RuGaF6 (space group R-3, #148), neutral native fluorine interstitial (F_i), simulation box of 32 atoms | DFT-PBEsol | total magnetization of the cell 3 μB | maximum atom-resolved spin moment 0.715 μB
M'-YTaO4, silver at the tantalum position (Ag_Ta), site fraction 1/4 | DD-r2SCANH | computed max. energy gap near EF 3.211 eV | computed gap between the highest occupied and lowest unoccupied levels 2.973 eV; vs observed: YTaO4 (P2/c): optical gap = 5.1 eV (at an unstated temperature, from absorption and luminescence, on a powder)
ordered PtSe1.2Te0.8 (space group P3m1, #156) | r2SCAN+D3(BJ)-ATM | DOS near EF (about ±0.4 eV) 0.301 states/eV per atom
YS2 (space group C2/m), (010) surface, 6.4 Å film | DFT-HSE06 | surface formation energy 0.7 J/m^2